r²SCAN run on Mo1 O8 V2 (Cmm2, orthorhombic), ε_[100] = +1.5%, uniaxial finished: lattice constant a = 3.710 Å, density = 3.773 g/cm³, mean distance to the nearest neighbour = 1.735 Å, longest distance from Mo to its first shell of neighbours = 1.900 Å, mean transverse strain = -0.606 % [measured: Mo1 O8 V2 (Cmm2): a = 3.62, b = 19.4, c = 4.13 Å (diffraction, on the paper's own axes)]
HSE06+D3 run on C3H5N9 (P-1, triclinic) finished: lattice constant a = 4.888 Å, lattice constant b = 5.880 Å, lattice constant c = 12.11 Å, density = 1.661 g/cm³, mean distance to the nearest neighbour = 1.186 Å, shortest distance from H to its first shell of neighbours = 1.017 Å
rVV10 run on C18H10F2N2O4 (P21/c, monoclinic), at p = 2 GPa finished: lattice constant a = 11.94 Å, lattice constant c = 17.43 Å, density = 1.832 g/cm³, mean distance to the nearest neighbour = 1.185 Å, change in volume = -7.807 %
GGA-PBEsol run on Fe4 Mo1 Ta1 (P-3m1, trigonal), (0001) in-plane biaxial strain of -1.2% (remark: doubtful) finished: lattice constant a = 4.600 Å, lattice constant c = 7.766 Å, density = 11.67 g/cm³, mean distance to the nearest neighbour = 2.419 Å, shortest distance from Mo to its first shell of neighbours = 2.701 Å, longest distance from Mo to its first shell of neighbours = 2.833 Å